First-principles data

- cubic SrCaHf$_2$O$_6$ (#225): DFT-PBEsol lowest ω$_{opt}$(Γ) (< 0 if imaginary) -211.6 cm-1
- CsLiWO4 (F-43m): AM05 Poisson's ratio from the Hill-averaged bulk and shear moduli 0.390, v$_L$ (polycrystal) 3.414 km s⁻¹, v$_t$ (polycrystal) 1.453 km s⁻¹, θ$_D$ from elastic constants 175.8 K
- monoclinic AgCd$_2$InSe$_4$ (#8): DFT-PBE ρ$_{calc}$ 5.385 g cm⁻³, mean nearest-neighbour distance 2.638 Å, unit-cell edge length a 14.45 Å, cell parameter along the b axis 4.350 Å, c lattice constant 7.590 Å, ∠(a, c) of the conventional cell 99.41 deg
- CoNiO2 (P2/m), +1.6% biaxial strain in the (100) plane: PET-OMat-S (machine-learned potential) average volume per atom 10 Å3/atom
- monoclinic Al$_2$AsSb (#8): HSE06@PBE calculated smallest direct gap 1.250 eV
- tetragonal Mg$_2$HgSeTe$_2$ (#119): DFT-PBEsol lowest ω$_{opt}$(Γ) (< 0 if imaginary) 28.62 cm-1
- hexagonal CaHg$_5$ (#191): PET-OMAD-S (machine-learned potential) formation energy per atom -0.2 eV/atom
- orthorhombic Ga$_2$B$_3$P$_5$ (#44): MACE-MPA-0 (machine-learned potential) formation energy per atom -0.2 eV/atom
- dolomite-type CaB$_2$SnO$_6$, 3 GPa: DFT-PBEsol calculated smallest direct gap 4.403 eV
- hexagonal TaNbVN$_3$ (#174), +2% (11$\bar{2}$0) biaxial strain: PET-OMat-S (machine-learned potential) strain energy 12.57 meV/atom, average in-plane stress (tensile positive) 9.076 GPa
- monoclinic tin(IV) bromide (#14): r²SCAN+D3(BJ) calculated electronic band gap 3.0 eV
- HfSn3S3Se5 (Pm): PBE+D3(BJ) ρ$_{calc}$ 5.837 g cm⁻³, mean nearest-neighbour distance 2.623 Å, unit-cell edge length a 6.543 Å, cell parameter along the b axis 3.744 Å, c lattice constant 11.91 Å, ∠(a, c) of the conventional cell 90.93 deg
- Sr2AlBiO6 (Fm-3m), at 6 GPa: r²SCAN+D3(BJ) (remark: doubtful) m$_h$* (harmonic average over directions) 0.973 mₑ
- W3MoS8 (Imm2), +1.5% shear strain between [001] and [010]: PET-OMat-S+D3(BJ) (machine-learned potential) strain energy 0.173 meV/atom, tangential stress 0.199 GPa
- rhombohedral Sc$_2$GaAlN$_4$ (#160): DFT-PBE θ$_D$ from elastic constants 774.8 K
- tetragonal LaYAl$_2$O$_6$ (#123): MACE-MPA-0+D3(BJ) (machine-learned potential) formation energy per atom -3.5 eV/atom
- trigonal In$_2$CS (#156), -1% (0001) biaxial strain: PBE+D3(BJ) average volume per atom 21 Å3/atom
- hexagonal V$_2$InC (#194), +1.5% (0001) biaxial strain: DFT-PBEsol density of states N(E) averaged over approximately E$_F$ ± 0.2 eV 0.692 states/eV per atom, strain energy 5.931 meV/atom, average in-plane stress (tensile positive) 4.620 GPa
- rhombohedral antimony telluride (#166), +3% (0001) biaxial strain: PET-MAD-S 1.6+D3(BJ) (machine-learned potential) (remark: without LO-TO splitting) highest optical phonon frequency at Γ 168 cm-1; vs observed: unstrained Sb2Te3 (rhombohedral layered tetradymite type, R-3m): highest zone-centre phonon 165.3 cm⁻¹ (single crystal, 300 K, Raman spectroscopy)
- BaTi2HfO6 (P4/mmm): PET-OMat-S (machine-learned potential) average volume per atom 12 Å3/atom
- Cs2ScInF6 (Fm-3m): DFT (LDA) calculated electronic band gap 4.1 eV
- hexagonal Ge$_4$AlInN$_2$ (#187): DFT-r2SCAN ρ$_{calc}$ 5.444 g cm⁻³, mean nearest-neighbour distance 2.364 Å, unit-cell edge length a 3.034 Å, c lattice constant 17.61 Å, average distance from the Ge site to its 3 nearest neighbors 2.332 Å
- tetragonal In$_2$Cu (#123), 20 GPa: PBE+D3(BJ) density of states N(E) averaged over approximately E$_F$ ± 0.2 eV 0.292 states/eV per atom, ΔH relative to Fm$\bar{3}$m 128.6 meV/atom
- monoclinic TaSi$_3$C$_4$ (#8): r²SCAN+SOC density of states N(E) averaged over approximately E$_F$ ± 0.2 eV 0.279 states/eV per atom
- TiWO4 (I-4m2), on the lattice of NbWO4: DFT-PBEsol density of states N(E) averaged over approximately E$_F$ ± 0.2 eV 0.370 states/eV per atom
- monoclinic GeWO$_5$ (#6), fixed SnWO$_5$ cell: DFT-PBEsol (remark: doubtful) density of states N(E) averaged over approximately E$_F$ ± 0.2 eV 0.068 states/eV per atom
- monoclinic VTi$_2$S$_2$Se$_4$ (#12): PBE+D3(BJ) formation energy per atom -1.1 eV/atom
- trigonal Cu$_4$S$_3$Se (#156), 3 GPa: DFT-PBEsol density of states N(E) averaged over approximately E$_F$ ± 0.2 eV 0.696 states/eV per atom
- tetragonal Ca$_3$In$_2$ (#127): DFT-r2SCAN lowest ω$_{opt}$(Γ) (< 0 if imaginary) 66.38 cm-1
- monoclinic GaAl$_4$BN$_6$ (#8), 3 GPa: HSE06@PBE calculated electronic band gap 4.9 eV
- tetragonal La$_2$CoAlO$_6$ (#123): DFT-r2SCAN calculated electronic band gap 0.3 eV
- cubic LiCdBi (#216): PET-OMat-S (machine-learned potential) v$_L$ (polycrystal) 3.147 km s⁻¹, v$_t$ (polycrystal) 1.753 km s⁻¹, θ$_D$ from elastic constants 191.6 K